crystal; space group; theory; result; observed
RbY2AgSe4; Cmcm; HSE06; "calculated min. direct gap 2.17 eV; calculated energy gap including spin-orbit interaction 1.91 eV"; -
Tl3ScIn2Se6; C2/m; HSE06; "calculated min. direct gap 0.69 eV; calculated energy gap including spin-orbit interaction 0.31 eV"; -
Rh4In3Li2NaF24; No. 148; HSE06; calculated min. direct gap 3.53 eV; -
SnCa6O8; No. 65; HSE06; "calculated min. direct gap 5.00 eV; theoretical density 3.80 g/cm3; energy relative to the most stable decomposition products 66 meV/atom"; -
Hf5Sc4Ge8Se24; No. 8; r2SCAN+D4; calculated min. direct gap 0.29 eV; -
LaRbSe2; No. 166; HSE06; "calculated min. direct gap 3.38 eV; calculated energy gap including spin-orbit interaction 2.85 eV"; -
Ru6Ca4O19; No. 197; HSE06; "calculated min. direct gap 1.82 eV; calculated energy gap including spin-orbit interaction 1.81 eV"; -
Ac2Si2S7; P21/c; HSE06; calculated min. direct gap 3.34 eV; -
LiCoC4O4; P-43m; HSE06; calculated min. direct gap 5.40 eV; -
Re2Se3S; P-1; HSE06; "calculated min. direct gap 1.98 eV; calculated energy gap including spin-orbit interaction 1.77 eV; theoretical density 7.74 g/cm3; energy relative to the most stable decomposition products 25 meV/atom"; -
AlMg2LiTe4; No. 121; HSE06; "calculated min. direct gap 3.32 eV; calculated energy gap including spin-orbit interaction 3.06 eV"; -
BiLuNa2Te4; No. 10; r2SCAN+rVV10; calculated min. direct gap 1.83 eV; -
K4H3N7O21; No. 1; HSE06; calculated min. direct gap 4.45 eV; -
Zn2Mg2As2Te; No. 166; HSE06+D3; "calculated min. direct gap 1.88 eV; calculated energy gap including spin-orbit interaction 0.72 eV; theoretical density 5.44 g/cm3; energy relative to the most stable decomposition products 5 meV/atom"; -
Ga4SnSb2Te; I-42m; HSE06; calculated min. direct gap 0.79 eV; -
MoLa2O6; No. 121; HSE06; "calculated min. direct gap 5.31 eV; theoretical density 5.26 g/cm3; energy relative to the most stable decomposition products 63 meV/atom"; band gap = 3.65 eV (powder, absorption edge from reflection spectrum)
PdSeS; No. 14; HSE06; calculated min. direct gap 1.57 eV; PdSeS (alloy, Pbca): band gap = 0.65 eV
ZnRa2TeO6; No. 225; HSEsol; "calculated min. direct gap 2.55 eV; theoretical density 8.99 g/cm3"; -
MgAgNaSiO4; No. 7; HSE06; calculated min. direct gap 3.97 eV; -
tin(II) phosphite; No. 146; HSE06; "calculated min. direct gap 5.34 eV; calculated energy gap including spin-orbit interaction 5.02 eV"; -
AuHgLaCaO4; No. 10; HSE06; "calculated min. direct gap 3.57 eV; calculated energy gap including spin-orbit interaction 3.29 eV"; -
Cs12Ag5BiCuV5Te20Se4; F222; HSE06; "calculated min. direct gap 0.77 eV; calculated energy gap including spin-orbit interaction 0.73 eV"; -
La2Sr2O5; No. 64; HSE06; "calculated min. direct gap 4.95 eV; calculated energy gap including spin-orbit interaction 4.91 eV; theoretical density 6.20 g/cm3; energy relative to the most stable decomposition products 84 meV/atom"; -
lanthanum tungsten nitride; No. 33; HSE06; "calculated min. direct gap 1.51 eV; calculated energy gap including spin-orbit interaction 1.51 eV; theoretical density 9.45 g/cm3; energy relative to the most stable decomposition products 6 meV/atom"; LaWN3 (R3c): smallest direct gap = 2.2 eV (powder), band gap = 1.2 eV (powder)